r²SCAN run on ZnIn6Al2SnN10 (space group P1) finished: volume = 14.0 Å^3/atom
r²SCAN run on rhombohedral AuInTe2 (space group R-3m) finished: volume = 34.7 Å^3/atom
r²SCAN run on Y2Zn3 (space group Cmcm) finished: volume = 21.4 Å^3/atom
r2SCAN+rVV10 run on orthorhombic ClF3GeSn (space group Aem2) finished: volume = 18.9 Å^3/atom
r²SCAN run on AgPH2S (space group P41) finished: volume = 18.6 Å^3/atom
r2SCAN0 run on Sr15LaAcHf15O48 (space group P1) finished: volume = 13.8 Å^3/atom
r2SCAN+rVV10 run on monoclinic Br2Ge3I4 (space group C2/m) finished: volume = 33.8 Å^3/atom
r²SCAN run on tetragonal HfO16Si4Ti3 (space group P-4m2) finished: volume = 10.0 Å^3/atom
r²SCAN run on orthorhombic AgB24Co35Y12 (space group Cmmm) finished: volume = 10.9 Å^3/atom
r²SCAN run on GdAl23GeSi5O48 (space group Pm) finished: volume = 9.7 Å^3/atom
r²SCAN run on BaGdB3C3F (space group Cmce) finished: volume = 12.3 Å^3/atom
r2SCAN+rVV10 run on trigonal Ba2Cl2KP (space group P-3m1) finished: volume = 33.4 Å^3/atom
r²SCAN run on orthorhombic Ge3O8Pt (space group Pnn2) finished: volume = 9.6 Å^3/atom
r²SCAN run on hexagonal silicon pyrophosphate (space group P63/m) finished: volume = 11.6 Å^3/atom; vs expt.: SiP2O7 (P21/c): volume = 11.01 Å³/atom (diffraction)
r²SCAN run on tetragonal Mg2Tm (space group I4/mmm) finished: volume = 25.1 Å^3/atom
r²SCAN run on tetragonal CsGe2Ir4ReSc (space group P4/mmm) finished: volume = 20.7 Å^3/atom